## LiInO₂ in R3m, rhombohedral
PET-OMAD-S+D3(BJ) (machine-learned potential) results
V/N: 11.1 Å³ per atom

## Mg₆GeO₈ in Fm3̄m, cubic, at 12 GPa
r²SCAN results
V/N: 9.1 Å³ per atom

## Sc₃Zn₂In in P4/mmm, tetragonal
SevenNet-0 (machine-learned potential) results
V/N: 20.2 Å³ per atom

## Al2B3P5 in Imm2
r²SCAN results
V/N: 14.8 Å³ per atom

## Ba₂LaRuO₆ in P1̄, triclinic
SevenNet-l3i5+D3(BJ) (machine-learned potential) results
remark: not the ground state
V/N: 15.8 Å³ per atom
measured: volume = 15.59 Å³/atom (diffraction)

## SrMgLa2 in Fm-3m
r²SCAN+SOC results
V/N: 37.0 Å³ per atom

## Cd₄ZnGa in P4/mmm, tetragonal
r²SCAN results
remark: doubtful: two programs disagree under PBEsol
V/N: 20.0 Å³ per atom

## NaGaSe2 in R-3m
vdW-DF-C09 results
V/N: 21.9 Å³ per atom